Formula	Space group	Method	Result	experiment
GdFeO3-type MnBiO3	-	HSE06	volume per atom 12.2 Å3/atom	-
Be2CoSc2	Immm	r²SCAN	volume per atom 14.1 Å3/atom	-
K2AuBi	P-3m1	r2SCAN+rVV10	mass per unit volume 5.13 g/cm^3; decomposition energy ΔEd (compound minus competing phases) 155 meV atom⁻¹; cohesive energy per atom 2.38 eV per atom; DOS at the Fermi level 0.50 per eV per atom	-
Ho4Ba3O9	R32	PBE	volume per atom 17.1 Å3/atom	Ho4Ba3O9 (R3): volume = 16.86 Å³/atom (diffraction)